In experiments on CGeTi2 (P63/mmc), the resistivity is 30 μΩ cm (211 MAX phase, 300 K). PBEsol predicts that CGeTi2 MAX phase (P63/mmc, #194) has an intrinsic resistivity at 300 K of 16.1 μΩ cm. PBEsol gives PdRu (P4/mmm, #123) a V/N of 13.9 Å^3/atom. PBEsol predicts that AlGa2N3 (P3m1, #156) has an elastic constant C13 of 86.66 GPa, an elastic constant C33 of 405.9 GPa, an elastic constant C44 of 93.81 GPa, a ν_VRH of 0.262, a calculated Vickers hardness (empirical relation) of 16.49 GPa and a longitudinal acoustic velocity (polycrystalline average) of 8.074 km/s. GFN1-xTB (tight binding) gives Cu (Fm-3m) (+2% uniaxial strain along [111]) a strain energy per atom of 0.454 meV per atom and a uniaxial stress (tension positive) of 0.861 GPa. PET-OMAD-S (machine-learned potential) predicts that ordered Ge0.125Si0.875 (P-4m2, #115) has a V/N of 20.3 Å^3/atom. When FNa (Fm-3m) is measured, the Poisson's ratio is 0.24, the longitudinal speed of sound is 5.666 km/s (isotropic speed), the transverse speed of sound is 3.33 km/s (cubic, single crystal, 298 K) and the Debye temperature is 492 K (from elastic constants at 4.2 K). PBEsol gives villiaumite (FNa) a ν_VRH of 0.234, a longitudinal acoustic velocity (polycrystalline average) of 5.712 km/s, a speed of sound (shear waves, polycrystal) of 3.365 km/s and a Debye temperature Θ_D from the average sound velocity of 477.9 K. LDA gives L12 InPt3 (Pm-3m, #221) an electronic density of states near the Fermi level (within about 0.2 eV) of 0.719 states/eV per atom and a Fermi-surface average of v_F of 4.069 10⁵ m/s. r2SCAN predicts that ordered In0.25Al0.75P0.5As0.5 (P-4m2, #115) has an E_f of -0.60 eV per atom. Experiment gives GeMgO3 (R-3) at ambient pressure a volume of 9.67 Å³/atom (diffraction). PET-OMAD-S (machine-learned potential) predicts that ilmenite-type GeMgO3 (pressurized to 4 GPa) has a V/N of 9.6 Å^3/atom. GLLB-SC predicts that luzonite Ga0.75Al0.25As has a m_e* of 0.07 m0. PBE+D3(BJ) predicts that Al2AsInP2 (I-4m2, #119) (remark: doubtful) has a m_e* of 0.34 m0. PBEsol predicts that TaRuCo2 (P4/mmm) has an elastic constant C13 of 204.5 GPa, an elastic constant C33 of 412.1 GPa, an elastic constant C44 of 190.5 GPa, a directionally averaged bare plasma frequency of 5.270 eV, an in-plane Drude plasma frequency of 5.038 eV and a Drude ħω_p (c-axis component) of 5.705 eV. When CTa (Fm-3m) at ambient pressure is measured, the bulk modulus is 330 GPa. PBEsol gives rock-salt CTa (Fm-3m, #225) (pressurized to 4 GPa) a B_0 of 364 GPa. PET-MAD-S 1.6 (machine-learned potential) predicts that AlInN3Sc (P3m1, #156) has a polycrystalline shear modulus in the Voigt-Reuss-Hill approximation of 134.4 GPa, a polycrystalline Young's modulus (Hill) of 334.4 GPa, an elastic constant C11 of 418.7 GPa, an elastic constant C12 of 139.5 GPa, an elastic constant C13 of 94.73 GPa and an elastic constant C33 of 462.0 GPa. HSE06@PBE predicts that CuAu-ordered GaAlAs2 (P-4m2) (+1.6% uniaxial strain along [001]) has a calculated E_g (direct) of 1.788 eV. Experiment gives unstrained SrSe (Fm-3m) a band gap of 3.81 eV (single crystal, optical spectra). WC predicts that rock-salt SrSe (Fm-3m) (+1.5% biaxial strain in the (001) plane) has a calculated bandgap energy of 2.06 eV. PBE gives AgTi (I41/amd, #141) a net magnetization of 0.70 μB per atom. Measurements on Ga2Pt (Fm-3m) at ambient pressure find a resistivity of 19.05 μΩ cm (single crystal, 293 K, four-probe). r2SCAN predicts that fluorite-type Ga2Pt (pressurized to 6 GPa) has an intrinsic resistivity at 300 K of 10.5 μΩ cm. Experimentally, unstrained FK (Fm-3m) has a volume of 19.11 Å³/atom (diffraction). PW91 gives B1 FK (+1.5% biaxial strain parallel to (001)) a V/N of 20.2 Å^3/atom. PBEsol predicts that AlGeY (I41md, #109) has an elastic constant C44 of 56.49 GPa, a ν_VRH of 0.253, a longitudinal acoustic velocity (polycrystalline average) of 5.487 km/s, a speed of sound (shear waves, polycrystal) of 3.154 km/s and a Debye temperature Θ_D from the average sound velocity of 381.8 K. RPBE predicts that VMoN2 (Imm2) has a V/N of 9.6 Å^3/atom. PET-OMAD-S (machine-learned potential) gives ordered Ga0.25Al0.75N (P-4m2, #115) (uniaxial ε_[001] = +3%, ε_⊥ = 0) (remark: without LO-TO splitting) an ω_max(Γ) of 785 1/cm. PBE+D3(BJ) gives cubic CaF2 (-3% biaxial strain in (001), no Poisson relaxation) a m_e* of 0.56 m0. As measured, unstrained Au (Fm-3m) has a band gap of 0 eV (a metal, no gap). r2SCAN gives Au (Fm-3m, #225) (+3% biaxial strain in (110), no Poisson relaxation) a calculated bandgap energy of 0.00 eV.